DFT results

| compound | symmetry | theory | result | experiment |
|---|---|---|---|---|
| monoclinic KClO3 | P21/m | BLYP | cell parameter a 4.748 angstrom; lattice parameter b 5.860 angstrom; c-axis length 7.620 angstrom; lattice parameter β 111.02 degrees | a = 4.657, b = 5.591, c = 7.099 Å (single crystal, single-crystal X-ray diffraction, on the paper's own axes) |
| scheelite-type CaMoO4 | I41/a | vdW-DF-cx | ΔEf -2.65 eV/atom | formation enthalpy = -1544.6 kJ/mol (298 K) |